Simulation summary

crystal	space group	case	method	remark	theoretical energy gap [eV]	experiment
monoclinic As2 In4 N1 P1	Pm	-	GGA-PBEsol	-	0.00	-
La3 Y1	-	film with its surfaces parallel to the (0001) planes, film thickness ~9 Å	GGA-PBEsol	-	0.00	-
Ge2 H1 Si2	-	two-dimensional structure, outermost H replaced by Br	GGA-PBE	-	0.31	-
Hf2 S6 Sn1	-	two-dimensional structure	GGA-PBE	-	1.02	-
Al1 B1 N2	-	film with its surfaces parallel to the (112̄0) planes, film thickness ~7 Å, plane indexed on the ordered lattice, In replacing the outermost Al atoms	PBE0@PBE	-	2.47	-
trigonal Al1 As1 Ga1 Sb1	P3m1	(112̄0) facet, 8.3 Å slab	HSE06@PBE	-	1.52	-
orthorhombic Ge2 Ni1 Ru1	Pmc2₁	(010) facet, 18.5 Å slab	r²SCAN	-	0.00	-
rhombohedral Cl2 K1 Na1	R3̄m	-	GGA-PBE	-	4.96	-
α-sodium trioxovanadate(V)	C2/c	-	GGA-PBEsol	-	3.19	band gap = 3.1 eV (powder, 295 K, diffuse reflectance)
Ru1 Sc1	-	film with its surfaces parallel to the (110) planes, approximately 9 Å thick, with Ti on the outermost Sc sites	LDA+SOC	-	0.00	-
BiSbTe3	P21/m	-	optB86b-vdW	doubtful: the gap is so narrow that the bands may be crossed or inverted	0.08	-
BaSbCl	Cc	(010) surface, 5.3 Å film	HSE	doubtful: the cells may differ in a second way, such as a distortion that only some of them made, so their differences needn't come from the stated change	0.53	-
trigonal Al2 As1 In1 P2	P3m1	-	GGA-PBE	-	0.78	-
monoclinic Sb4 Se1 Te5	P2/m	two-dimensional structure, 3L	PBE+D3(BJ)	-	0.24	-
AlPO4	I-4	-	HSE06@PBE	-	7.56	AlPO4 (phase not stated): optical gap = 8.1 eV
trigonal Ga1 Sb1 Sn2 Te5	P3m1	-	optB86b-vdW	-	0.00	-
wurtzite cadmium(II) oxide	-	-	HSE	-	1.12	CdO (rocksalt, Fm-3m): band gap = 0.84 eV (300 K, indirect)
trigonal Cl1 Mg2 P1	P3m1	(112̄0) facet, 9.9 Å slab	HSE06@PBE	-	2.28	-
monoclinic S1 Se1 Te4 Zn6	C2	-	revPBE	-	1.24	-
trigonal Al1 In1 N2	P3m1	-	HSE06@PBE	-	1.71	Al0.5In0.5N (alloy, wurtzite, P63mc): optical gap = 2.56 eV (film, sputtered on sapphire, degenerate n-type 10^20-10^21 cm-3, Burstein-Moss shifted)
rhombohedral yttrium(III) oxide (Y₂O₃)	R3̄c	-	HSE06@PBE	-	6.16	Y2O3 (Ia-3): band gap = 5.6 eV (approximate value)
NiZnS4	P21/c	-	r²SCAN	-	0.00	-
hexagonal cadmium(II) selenide	-	-	r²SCAN+D3(BJ)	-	1.15	band gap = 1.7 eV (bulk)
orthorhombic Pd1 Pt1 Si2 Ti2	Pmn2₁	(100) facet, 5.7 Å slab	r²SCAN	-	0.00	-
Sb2Te3	R-3m	sheet, 2 layers	DFT-LDA	-	0.39	bulk Sb2Te3 (tetradymite, R-3m): band gap = 0.3 eV (298 K)
Bi2 In1 Sb2 Sc3 Te12	-	two-dimensional structure	GGA-PBE	doubtful: the gap is so narrow that the bands may be crossed or inverted	0.10	-
triclinic H4 Mg2 Mo1 O10 W1	P1	-	GGA-PBEsol	-	4.15	-
rock-salt lead(II) selenide	Fm3̄m	-	DFT-LDA	-	0.26	band gap = 0.27 eV (powder, diffuse reflectance)
B1 calcium sulphide	-	-	GGA-PBE	-	2.39	band gap = 4.41 eV
monoclinic Al3 As2 P1	Cc	(010) facet, 11.9 Å slab	SCAN	-	1.30	-
tetragonal zirconium titanate (ZrTiO₄)	I4̄m2	-	DFT-LDA	-	2.22	ZrTiO4 (alloy, Pbcn): band gap = 3.65 eV (diffuse reflectance at room temperature)
Si2C	C2221	-	BLYP	-	0.00	-